DFT results

compound & symmetry & case & lab value & method & remark & result \\
\hline
β-KBiSe$_2$ & - & - & KBiSe2 (alloy, Fm-3m): band gap 0.84 eV (diffuse reflectance) & r2SCAN0 & - & theoretical minimum direct energy gap 2.94 eV \\
rocksalt rubidium iodide & Fm$\bar{3}$m & structure relaxed with r2SCAN+rVV10 & refractive index 1.615 (at 2000 nm) & r2SCAN+rVV10 with independent particles and r2SCAN+rVV10's gap, at 589 nm & - & refractive index 1.77; refractive index anisotropy (Δn) 0.000 \\
NdAlGe & I4$_1$md & - & - & vdW-DF-cx & - & longitudinal elastic wave velocity 5.11 km/s; shear-wave speed 3.07 km/s; Debye temperature 360 K \\
chalcostibite copper antimony disulphide & Pnma & - & formation enthalpy -127 kJ/mol (at 298 K, by electromotive force measurements) & DFT-PBE & - & E$_f$ -0.3 eV per atom \\
HoNiSb & F$\bar{4}$3m & - & volume 20.46 Å³/atom (diffraction) & rVV10 & - & volume per atom 22 Å^3/atom \\
K$_3$Ta$_2$AsSe$_{11}$ & Cc & - & - & PBE+D3 & - & unit-cell edge length a 14.828 angstrom; cell length b 12.768 angstrom; unit-cell edge length c 9.812 angstrom; crystallographic angle β 100.16 degrees \\
Ni2ZrAl & Fm-3m & - & - & r2SCAN+D4 & - & volume per atom 14 Å^3/atom \\
barium manganese trioxide & P6$_3$mc & - & - & rVV10 & in its own antiferromagnetic order & magnetic moment per atom 0.0 μ_B/atom \\
MnBr2 & P-3m1 & - & a = 3.869 Å (CdI2 type) & PBE+U & - & unit-cell edge length a 3.944 angstrom; unit-cell edge length c 7.244 angstrom \\
RbCuZrSe$_3$ & Cmcm & - & - & r2SCAN+rVV10 & - & crystal cohesive energy 4.50 eV per atom \\
zircon-type scandium(III) phosphate & I4$_1$/amd & - & - & HSE06+D3 & without LO-TO splitting & highest Γ-point phonon frequency 1116 cm⁻¹ \\
FeB-type manganese monoboride & Pnma & - & - & revPBE+D3 & - & local spin moment on Mn 1.76 Bohr magnetons \\
bismuth silicon oxide & I23 & - & shear modulus 33 GPa, Young's modulus 84 GPa, Poisson's ratio 0.28, C11 128 GPa (295 K), C12 29.4 GPa (sillenite) & DFT-r2SCAN & - & aggregate shear modulus 31.1 GPa; isotropic Young's modulus 80.2 GPa; orientation-averaged Poisson's ratio 0.290; elastic constant C$_{11}$ 129 GPa; elastic constant C$_{12}$ 30.6 GPa; elastic constant C$_{13}$ 30.6 GPa \\
2H-stannic sulfide & P$\bar{3}$m1 & - & a = 3.63 Å (CdI2 type) & SCAN & - & unit-cell edge length a 3.670 angstrom; unit-cell edge length c 6.161 angstrom \\
Pb$_3$Bi(PO$_4$)$_3$ & Cc & - & - & HSEsol & - & volume per atom 15 Å^3/atom \\
zincblende zinc telluride & - & - & highest zone-centre phonon 177 cm⁻¹ (zinc blende, single crystal, 300 K, off-resonance Raman) & DFT-HSE06 & without LO-TO splitting & highest Γ-point phonon frequency 174 cm⁻¹ \\
Sr(N3)2 & Fddd & - & formation enthalpy 8.8 kJ/mol (298 K) & DFT-r2SCAN & - & E$_f$ -0.2 eV per atom \\
skutterudite rhodium triarsenide & - & - & - & PBE0 & - & theoretical minimum direct energy gap 0.64 eV \\
LiCu3TiS4 & P-43m & - & - & DFT-PBE & - & volume per atom 19 Å^3/atom \\
Fe2As & P4/nmm & - & volume 13.10 Å³/atom (diffraction) & rVV10 & - & volume per atom 13 Å^3/atom \\
tetragonal tungsten silicide & I4/mmm & - & bulk modulus 222 GPa & rVV10 & - & compression modulus 210 GPa \\
HgCdSBr & Cmmm & - & - & r2SCAN+rVV10, corrected for spin-orbit coupling & - & E$_f$ -0.3 eV per atom \\
Ca$_{10}$Ge$_{16}$B$_6$O$_{51}$ & Pba2 & r2SCAN-optimized structure & - & PBE0 & - & theoretical minimum direct energy gap 5.76 eV \\
Pd$_2$MnSn & Fm$\bar{3}$m & - & volume 16.25 Å³/atom (diffraction) & optB86b-vdW & - & volume per atom 16 Å^3/atom \\
zinc monoarsenide & Pbca & - & band gap 0.9 eV (diffuse reflectance) & rVV10 & - & theoretical bandgap energy 0.1 eV \\
GdMnO3 & Pnma & - & - & revPBE+D3 & - & magnetic moment per atom 0.6 μ_B/atom \\
Li$_3$NiCoMnO$_6$ & C2 & - & - & DFT-PBEsol & the highest polar mode's & TO phonon frequency at Γ 578 cm⁻¹ \\
double perovskite cesium sodium iron chloride & - & - & a = 10.34 Å (300 K, diffraction) & r2SCAN+D3 & - & unit-cell edge length a 10.284 angstrom \\
dicobalt silicate & Pnma & - & ordered moment 3.87 μB (single crystal, for Co, 2.5 K, Co1 (4a) site, neutron diffraction) & BLYP & - & local spin moment on Co 2.46 Bohr magnetons \\
europium manganite & Pnma & - & - & PBE0 & - & theoretical bandgap energy 2.6 eV \\
α-beryllium dihydride & Ibam & - & - & DFT (LDA) & - & compression modulus 32 GPa \\
chalcopyrite cadmium germanium diarsenide & - & - & band gap 0.53 eV & revPBE & - & theoretical bandgap energy 0.0 eV \\